D022 TaAl3 in I4/mmm, [110] axis strained uniaxially by -1% by DFT-PBEsol (remark: without LO-TO splitting) => highest optical phonon frequency at Γ 376 cm-1
Ba2ZrTiO6 in P4/mmm by DFT-HSE06 => computed E_gap 3.17 eV; vs lab value: Ba2ZrTiO6 (alloy, Pm-3m): band gap 3.3 eV (diffuse reflectance)
La2ScAlO6 in P4/mmm, at 2.5 GPa by DFT-PBEsol => computed minimum direct band gap 2.819 eV
Ga2GeSiO7 in Cm by AM05 => computed E_gap 2.82 eV
RbLaF4 in R-3m by DFT-PBE (remark: doubtful) => orientationally averaged effective hole mass (harmonic average) 3.774 m0
NaAs in P2_12_12_1, at p = 3 GPa by DFT-PBEsol => average electron effective mass 0.26 m0
hexagonal Ni2In in P6_3/mmc by DFT-PBEsol => volume 13.5 Å³/atom; vs lab value: volume 12.97 Å³/atom (diffraction)
Te2P2O9 in Cc, [100] axis strained uniaxially by +1% by DFT-PBEsol => computed minimum direct band gap 3.660 eV; vs lab value: unstrained Te2P2O9 (Cc): band gap 4.3 eV
Ir5Ge2Si3 in P4/mmm by DFT-r2SCAN => volume 13.8 Å³/atom
In2PAs in Pmn21 by revPBE+D3(BJ) (remark: doubtful: the gap is so narrow that the bands may be inverted) => orientationally averaged effective hole mass (harmonic average) 0.061 m0
Mn3Sn in P6_3/mmc, ferromagnetic configuration by LAK (remark: doubtful) => heat of formation 0.00 eV/atom
β-LiAl, at p = 12 GPa by DFT-r2SCAN => density of states N(E) averaged over approximately EF ± 0.2 eV 0.114 states/eV per atom, melting point 1415 K; vs lab value: LiAl (Fd-3m) at ambient pressure: melting point 993 K